Computed values

Within PBEsol, the (100) surface plane of Si$_{9}$C (space group Imm2, orthorhombic) (3.7 Å thick film) is found to have a theoretical electronic band gap of 0.74 eV.

The (11$\bar{2}$0) surface plane of sodium ferrite (NaFeO$_{2}$) (space group R$\bar{3}$m, rhombohedral) (4.3 Å thick film) was studied in LDA, where its theoretical electronic band gap equals 0.00 eV.

Within PBE0, In$_{4}$Se$_{3}$S (space group R3m, rhombohedral) is found to have a theoretical electronic band gap of 1.62 eV.

Within HSE06, HfZrTi$_{2}$O$_{8}$ (space group P2, monoclinic) is found to have a theoretical electronic band gap of 4.30 eV.

The (11$\bar{2}$0) surface plane of Pb$_{2}$SeTe (space group R$\bar{3}$m, rhombohedral) (6.8 Å thick film) was studied in PBEsol, where its theoretical electronic band gap equals 0.00 eV. When bulk PbSe0.5Te0.5 (alloy, Fm-3m) is measured, the band gap is 0.3 eV (300 K, optical gap).

A nanosheet of InGaS$_{2}$ (space group P3m1, trigonal) (2L) was studied in HSE06@PBE, where its theoretical electronic band gap equals 2.32 eV.

Within HSE06@PBE, a nanosheet of HfSSe (space group P2/m, monoclinic) (1L) is found to have a theoretical electronic band gap of 1.39 eV.

SnPtSe$_{4}$ (space group Imma, orthorhombic) was studied in HSE06@PBE, where its theoretical electronic band gap equals 0.94 eV.

Within PBE+D3(BJ), Bi$_{4}$InGaSb$_{2}$Te$_{12}$ (space group Pm, monoclinic) is found to have a theoretical electronic band gap of 0.00 eV.

ZrTiSi$_{2}$O$_{8}$ (space group P1, triclinic) was studied in HSE06, where its theoretical electronic band gap equals 6.02 eV.

Within PBE, a nanosheet of Hf$_{3}$TaSSe$_{7}$ is found to have a theoretical electronic band gap of 0.00 eV.

Al$_{2}$NAs (space group P$\bar{4}$m2, tetragonal) was studied in PBEsol, where its theoretical electronic band gap equals 0.00 eV.

La$_{3}$Sc (space group Imm2, orthorhombic) was studied in PBEsol, where its theoretical electronic band gap equals 0.00 eV.

The (11$\bar{2}$0) surface plane of ZrNbBSi (space group R3m, rhombohedral) (5.1 Å thick film) was studied in WC, where its theoretical electronic band gap equals 0.00 eV.

The (010) surface plane of yttrium hafnate (Y$_{2}$Hf$_{2}$O$_{7}$) (space group C2/m, monoclinic) (4.7 Å thick film) was studied in HSE03, where its theoretical electronic band gap equals 4.24 eV.

The (110) surface plane of zinc-blende SiGe (H-terminated 9.8 Å slab) was studied in PBE, where its theoretical electronic band gap equals 1.08 eV. Experimentally, Si0.5Ge0.5 (alloy, amorphous) has an optical gap of 1.43 eV (film, hydrogenated a-Si,Ge:H, about 50 at.% Ge, magnetron sputtered, Tauc plot).